DFT results

Formula & Space group & System & Functional & Result & observed \\
\hline
CrGaSe3 & P21/m & no spin & rev-vdW-DF2 & average volume per atom 20.2 Å³/atom & CrGaSe3 (Pnma): volume 23.41 Å³/atom (diffraction) \\
orthorhombic MgZr$_6$Al & #65 & P4/mmm order & PET-OMAD-S (machine-learned potential) & average volume per atom 21.0 Å³/atom & - \\
TaMoAsP & Imm2 & -0.75% uniaxial strain along [100] & PBEsol & average volume per atom 15.6 Å³/atom & - \\
monoclinic HfTi$_2$CrC$_4$ & #12 & - & PBEsol & DOS within ~0.2 eV of E$_F$ 0.434 states/eV per atom; DOS spin polarization near E$_F$ 39.36 %; maximum local spin moment 1.093 μ_B & - \\
monoclinic SnGeSSe & #11 & -1% biaxial strain in the (001) plane & B3LYP & calculated VBM–CBM gap 1.76 eV & - \\
δ-AuSn & P63/mmc & - & HSEsol & DOS within ~0.2 eV of E$_F$ 0.294 states/eV per atom; average v$_F$ 13.03 10⁵ m/s & - \\
tetragonal BaCu$_2$O$_2$ & #141 & +3% uniaxial strain along [001] & PBEsol & calculated minimum direct band gap 1.493 eV & - \\
alpha-AgGaO2 & R-3m & +0.75% biaxial strain in the (0001) plane & GLLB-SC & conduction-band effective mass 0.35 m_0 & - \\